## silver chloride (AgCl) in P63/mmc
r2SCAN results
average volume per atom: 21.4 A^3/atom
experiment: AgCl (Fm-3m): volume = 21.33 Å³/atom (diffraction)

## O9 Ta2 Ti2 in Cmmm
r2SCAN results
density ρ: 6.05 g/cc
energy above the convex hull of competing phases: 17 meV per atom
cohesion energy: 7.09 eV per atom

## MoO3 in Ama2
r2SCAN results
magnetic moment per atom: 0.00 μB/atom

## nitrogen trifluoride (NF3) in P-3
rev-vdW-DF2 results
E_form: -0.53 eV per atom

## Mg3 Sb2 Se6 in C2/m
r2SCAN with the gap of HSE06, with independent particles results
highest principal refractive index n_max (1310 nm): 3.66

## Sc4Zr3O12 in P-1
HSE06 results
calculated minimum vertical gap between the valence and conduction bands: 5.84 eV
calculated Eg (with SOC): 5.77 eV

## MgZn7Se8 in F-43m, (100) surface
r2SCAN results
surface energy per unit area: 0.57 J m⁻²

## Ba2CaZn2As2F4 in I4/mmm
r2SCAN results
average volume per atom: 19.2 A^3/atom

## Ni4 O17 Pr8 in C2
r2SCAN results
remark: 4f moments left out
magnetic moment per atom: 0.00 μB/atom

## AlTaO4 in I41md
Meep, on r2SCAN with the gap of HSE06 results
WGP extinction ratio at 193 nm: 35.8 dB
TM transmittance of the wire-grid polarizer at 193 nm: 21 %

## MoCoGa in F-43m
r2SCAN results
magnetic moment per atom: 0.00 μB/atom

## half-Heusler HfCoBi, gap: own, wavelength: 365, period: 100, width: 30, height: 150
Meep, on r2SCAN+rVV10 results
WGP extinction ratio at 365 nm: 45.9 dB
TM transmittance of the wire-grid polarizer at 365 nm: 61 %

## Cs2 Hf1 Mo3 O12 in R32, temperature: 300
Boltzmann equation in PET-MAD, on a structure that the potential relaxed and DFT didn't results
off-diagonal fraction κOD/κL at room temperature (phonon Boltzmann transport, MLFF): 26.65 %
fraction of the scattering of heat-carrying phonons arising from four-phonon (4ph) processes at room temperature in a Boltzmann transport calculation with a machine learning interatomic potential (MLIP): 10.7 %
phonon mean free path at 50% cumulative lattice thermal conductivity at room temperature (BTE, machine-learning potential): 3.6 nm
lattice thermal conductivity along the a axis at room temperature from the Boltzmann transport equation with a machine learning interatomic potential: 1.34 W/m·K
MLIP-based phonon thermal conductivity in the b direction at room temperature from Boltzmann transport theory: 1.34 W/m·K
lattice contribution to the c-axis thermal conductivity at room temperature from Boltzmann transport theory with a machine learning potential (MLP): 1.83 W/m·K

## Ni1 Zn2 in Cmcm
r2SCAN results
density ρ: 8.56 g/cc
energy above the convex hull of competing phases: 31 meV per atom
cohesion energy: 2.72 eV per atom
N(EF): 0.29 per eV per atom

## B1 F6 P1(100) surface in P212121
r2SCAN+rVV10 results
surface energy per unit area: 0.07 J m⁻²

## La2Cu2O5 in Pnma
r2SCAN+U results
G-modulus: 53 GPa
Young's modulus: 141 GPa